DFT results

Formula & Symmetry & Case & Theory & Remark & Result & experimental value \\
\hline
PbSn4SeTe4 & I4mm & - & HSE06 & - & average electron effective mass 0.23 m0 & - \\
Ca$_{3}$Mg$_{2}$Al & P4/mmm & - & HSE06 & doubtful: it includes the strain energy of another functional's geometry & ΔE$_{f}$ -0.10 eV per atom & - \\
KNa$_{2}$Au$_{3}$SbP & R3m & -0.8% biaxial strain in the (0001) plane & SOGGA11-X & - & calculated lowest direct band-gap energy E$_{dir}$ 2.312 eV & - \\
Rh4AlGaSi4 & C2/m, #12 & - & PET-MAD-S 1.6 (machine-learned potential) & - & Hill-averaged shear modulus G$_{H}$ 64.46 GPa; Young's modulus E in the Hill approximation 171.7 GPa; frequency of the highest optical mode at Γ in the computed cell 410.8 1/cm; ΔE$_{mix}$ vs. P$\bar{3}$m1 Rh$_{2}$AlSi$_{2}$ and P$\bar{3}$m1 Rh$_{2}$GaSi$_{2}$ 1.061 meV/atom; ν (Hill average) 0.332; longitudinal sound velocity v$_{l}$ (polycrystalline) 5.981 km s⁻¹ & - \\
Gd$_{3}$ScO & Pm$\bar{3}$m & at 3 GPa & AM05+U & not the ground state & calculated band gap E$_{g}$ 0.00 eV & - \\
delafossite AgAlO$_{2}$ & R$\bar{3}$m & at 6 GPa & r²SCAN & - & relative change in volume ΔV/V$_{0}$ -3.176 % & - \\
YCoGe & P4/nmm & - & r²SCAN & - & cell volume per atom 18.0 Å³ per atom & - \\
SrCaAl2Si2O8F2 & C2 & -2.25% biaxial strain in the (010) plane & r²SCAN & - & cell volume per atom 10.7 Å³ per atom & - \\
Sr$_{3}$AlIn$_{2}$ & P4/mmm & - & rev-vdW-DF2 & doubtful & density of states within about 0.2 eV of the Fermi energy 0.583 states/eV per atom & - \\
MgY$_{4}$Se$_{7}$ & Cm & +1% uniaxial strain along [010] & PBEsol & - & lowest zone-center optical phonon frequency (negative if imaginary) 42.33 1/cm & - \\
RhCu2Ga & P4/mmm & +1% uniaxial strain along [110] & SevenNet-0 (machine-learned potential) & - & E$_{strained}$ − E$_{unstrained}$ 0.539 meV/atom; tension-positive uniaxial stress 1.301 GPa & - \\
MgHfPd$_{2}$ & Fm$\bar{3}$m & +3% biaxial strain in the (111) plane & HSE06 & - & density of states within about 0.2 eV of the Fermi energy 0.454 states/eV per atom; avg. Fermi velocity v$_{F}$ 7.487 10⁵ m/s; E$_{strained}$ − E$_{unstrained}$ 17.50 meV/atom; avg. in-plane stress (+ = tension) 5.471 GPa & - \\
SrAu$_{2}$AgAl$_{2}$ & P$\bar{3}$m1 & - & LDA & - & calculated band gap E$_{g}$ 0.00 eV & - \\
Zn4InGaO7 & P63/mmc & -3.6% biaxial strain in the (11-20) plane & SevenNet-0 (machine-learned potential) & - & cell volume per atom 11.9 Å³ per atom & - \\
Ga$_{3}$Al$_{2}$BAs$_{6}$ & P3m1 & +0.8% biaxial strain in the (0001) plane & LDA & doubtful: the gap is so narrow that the bands may be crossed or inverted & calculated lowest direct band-gap energy E$_{dir}$ 0.087 eV & - \\
Ta2V3Cr & R-3m & - & PBEsol+DMFT & - & max. long-lived d moment (PM state) 0.103 μB; max. d-shell μ$_{inst}$ 1.980 μB; quasiparticle mass enhancement 1.154 & - \\
Cu$_{3}$SbS$_{4}$ & P$\bar{4}$3m & -1.2% uniaxial strain along [111] & r²SCAN & - & density of states within about 0.2 eV of the Fermi energy 0.222 states/eV per atom; E$_{strained}$ − E$_{unstrained}$ 0.820 meV/atom; tension-positive uniaxial stress -1.124 GPa & - \\
Hf$_{4}$GaGeC$_{2}$ & P$\bar{6}$m2 & - & HSE06 & - & density of states within about 0.2 eV of the Fermi energy 0.272 states/eV per atom & - \\
MgBeGe2As4 & I-4 & - & PBEsol & - & hole effective mass m$_{h}$* harmonically averaged over directions 0.159 m0; Hill-averaged shear modulus G$_{H}$ 34.60 GPa; Young's modulus E in the Hill approximation 88.15 GPa; elastic stiffness coefficient c$_{11}$ 95.00 GPa; elastic stiffness coefficient c$_{12}$ 48.88 GPa & - \\
KGaO$_{2}$ & P6$_{3}$/mmc & on the lattice of KScO2 & HSE06 & - & calculated lowest direct band-gap energy E$_{dir}$ 3.934 eV & - \\
Ta2MoGa & P4/mmm & - & LDA & doubtful & avg. Fermi velocity v$_{F}$ 3.891 10⁵ m/s & - \\
KLaSe$_{2}$ & P$\bar{3}$m1 & - & r²SCAN & - & cell volume per atom 33.0 Å³ per atom & - \\
SrMg$_{2}$O$_{3}$ & Immm & - & GAM & - & cell volume per atom 12.7 Å³ per atom & - \\
La5Te & P4/mmm & - & HSE06 & - & calculated band gap E$_{g}$ 0.00 eV & - \\
Ga3PSb2 & P3m1 & +1.5% shear strain between [0001] and [11-20] & PET-OMat-S (machine-learned potential) & - & lowest zone-center optical phonon frequency (negative if imaginary) 38.53 1/cm & - \\
Ag$_{2}$InSn & Amm2 & - & HSE06 & doubtful: it includes the strain energy of another functional's geometry & ΔE$_{f}$ 0.03 eV per atom & - \\
chalcopyrite MgSiP$_{2}$ & - & -1% uniaxial strain along [110] & DD-r²SCANH & - & calculated band gap E$_{g}$ 2.28 eV & unstrained MgSiP2 (chalcopyrite, I-42d): band gap = 2.34 eV (UV-vis-NIR transmittance) \\
BaSrSi$_{4}$ & Immm & - & r²SCAN+D3(BJ)+SOC & - & ΔE$_{f}$ -0.40 eV per atom & - \\
10H-SiC & P3m1 & +1% biaxial strain in the (10-10) plane & TASK & - & calculated band gap E$_{g}$ 2.54 eV & unstrained SiC (4H, P63mc): band gap = 3.26 eV (300 K) \\
zinc-blende AlAs & F-43m & -1.5% uniaxial strain along [110] & PBEsol & - & lowest zone-center optical phonon frequency (negative if imaginary) 353.8 1/cm; average high-frequency dielectric constant 9.485; zero-frequency electronic refractive index (directional average) 3.080 & unstrained AlAs (F-43m): refractive index = 2.97 (at 900 nm); unstrained AlAs (zincblende, F-43m): electronic permittivity = 8.16 \\
MgAg2Se4 & I41/a & - & WC & doubtful: the average over energy may be far from the value at the Fermi level itself, and can even change the other way & density of states within about 0.4 eV of the Fermi energy 0.330 states/eV per atom & - \\
Ti$_{5}$MoAl$_{2}$C$_{4}$ & P$\bar{3}$m1 & - & HISS & - & density of states within about 0.4 eV of the Fermi energy 0.237 states/eV per atom & - \\